compound & space group & experimental value & method & result \\
\hline
C$_{5}$Si$_{4}$W & R3m & - & PET-OMat-S (machine-learned potential) & modulus of rigidity (Hill average) 131.5 GPa; E$_{Hill}$ 327.0 GPa; single-crystal elastic constant C11 415.9 GPa; single-crystal elastic constant C12 135.4 GPa; single-crystal elastic constant C13 78.99 GPa; single-crystal elastic constant C33 494.6 GPa \\
AlAu & R$\bar{3}$m & - & SevenNet-0 (machine-learned potential) & modulus of rigidity (Hill average) 15.86 GPa; E$_{Hill}$ 45.51 GPa; single-crystal elastic constant C11 118.8 GPa; single-crystal elastic constant C12 104.9 GPa; single-crystal elastic constant C13 110.5 GPa; single-crystal elastic constant C33 202.8 GPa \\
CuPt-ordered GaP$_{0.5}$As$_{0.5}$ & R3m & - & GFN1-xTB (tight binding) & modulus of rigidity (Hill average) 34.34 GPa; E$_{Hill}$ 87.18 GPa; single-crystal elastic constant C11 115.0 GPa; single-crystal elastic constant C12 41.29 GPa; single-crystal elastic constant C13 33.23 GPa; single-crystal elastic constant C33 121.2 GPa \\
Cd$_{4}$CsP$_{3}$ & R$\bar{3}$m & - & GGA-PBEsol & modulus of rigidity (Hill average) 23.15 GPa; E$_{Hill}$ 59.25 GPa; single-crystal elastic constant C11 87.11 GPa; single-crystal elastic constant C12 37.61 GPa; single-crystal elastic constant C13 23.74 GPa; single-crystal elastic constant C33 66.54 GPa \\
LuO$_{4}$Ta & I$\bar{4}$m2 & - & MACE-MPA-0 (machine-learned potential) & modulus of rigidity (Hill average) 48.63 GPa; E$_{Hill}$ 133.2 GPa; single-crystal elastic constant C11 327.1 GPa; single-crystal elastic constant C12 96.85 GPa; single-crystal elastic constant C13 124.4 GPa; single-crystal elastic constant C33 207.2 GPa \\
HfN$_{2}$OSi & Cc & - & SevenNet-0+D3(BJ) (machine-learned potential) & modulus of rigidity (Hill average) 45.71 GPa; E$_{Hill}$ 122.8 GPa; Poisson's ratio (Voigt–Reuss–Hill average) 0.343; longitudinal wave velocity of the polycrystalline aggregate 5.894 km s⁻¹; transverse sound velocity v$_{t}$ of the polycrystalline aggregate 2.884 km s⁻¹; Θ$_{D}$ (elastic) 389.8 K \\
InGaN2 & P3m1 & - & PET-OMAD-S (machine-learned potential) & modulus of rigidity (Hill average) 66.58 GPa; E$_{Hill}$ 174.0 GPa; single-crystal elastic constant C11 240.0 GPa; single-crystal elastic constant C12 109.1 GPa; single-crystal elastic constant C13 89.19 GPa; single-crystal elastic constant C33 300.1 GPa \\
C40 CrSi2 & P6222 & shear modulus 153.3 GPa (single crystal), Young's modulus 354.6 GPa, C11 372.2 GPa (single crystal), C12 45.3 GPa (single crystal), C13 82.6 GPa (single crystal) & GGA-PBEsol & modulus of rigidity (Hill average) 167.4 GPa; E$_{Hill}$ 397.3 GPa; single-crystal elastic constant C11 434.9 GPa; single-crystal elastic constant C12 73.26 GPa; single-crystal elastic constant C13 111.8 GPa \\